DFT results

Formula, Symmetry, Theory, Energy of formation [eV per atom], lab value
double perovskite barium magnesium tungstate, -, DFT-PBEsol, -2.84, -
phase II cesium nitrate, -, revTPSS, -0.96, "formation enthalpy = -505.8 kJ/mol (hexagonal, 298 K)"
chalcopyrite TlCuSe2, -, vdW-DF3-opt2, -0.19, "formation enthalpy = -98 kJ/mol (at 298 K, by electromotive force measurements)"
Cr2 O8 Sr3, No. 166, r²SCAN+D3, -2.74, -
defect chalcopyrite mercury thiogallate, -, DFT (LDA), -0.59, -
pyrite-type manganese ditelluride, -, PBE0, -0.53, formation enthalpy = -0.434 eV/atom (298 K)
Zn3As2 (zinc arsenide), No. 137, PBE+D3, -0.07, "formation enthalpy = -136 kJ/mol, or -0.282 eV/atom"
H4 Mg10 O18 Si3, No. 34, PBE0, -2.58, "H4 Mg10 O18 Si3 (superhydrous B, Pnnm): formation enthalpy = -9328 kJ/mol (298 K, drop-solution calorimetry)"
Al1 C3 Ta4, No. 194, DFT (r2SCAN), -0.58, -
rutile NiF2, P42/mnm, LAK, -2.58, formation enthalpy = -159.5 kcal/mol (rutile)
Bi2 O6 Sr1, No. 162, "HSE06, corrected for spin-orbit coupling", -1.21, -
B2 ScRu, -, DFT-PBE, -0.51, "formation enthalpy = -89 kJ/mol (powder, direct synthesis calorimetry)"
orthorhombic tin monoselenide, No. 62, vdW-DF3-opt2, -0.47, formation enthalpy = -92 kJ/mol (298 K)
Ga1 Pd2 Zr1, No. 225, PBE0, -0.88, -
Pb3 Zr5, No. 193, r²SCAN+D4, -0.38, "formation enthalpy = -404 kJ/mol (give or take 0.032, by direct synthesis calorimetry)"
rhombohedral LAO, No. 167, hybrid DFT (HSE06), -3.44, "formation enthalpy = -1801.6 kJ/mol (perovskite, 298 K)"
rock-salt europium(II) sulfide, -, rVV10, -2.28, "formation enthalpy = -443.5 kJ/mol (rock-salt, 298 K)"
B2 thallium(I) bromide, -, vdW-DF-cx, -0.82, formation enthalpy = -41.2 kcal/mol (298 K)
RbClO3 (rubidium chlorate), No. 160, r²SCAN+D4, -0.85, formation enthalpy = -392.5 kJ/mol (298 K)
wurtz-stannite Cu2CdSiS4, -, LAK, -0.69, -
Ag5 Cs1 Te3, No. 136, HSE06+D3, -0.37, -
Na2In2SiS6, Cc, DFT (r2SCAN), -1.03, -
Ba2 Bi1 In1 S5, No. 36, BEEF-vdW, -1.33, -
GdFe3(BO3)4 (gadolinium iron borate), No. 155, rVV10, -2.25, -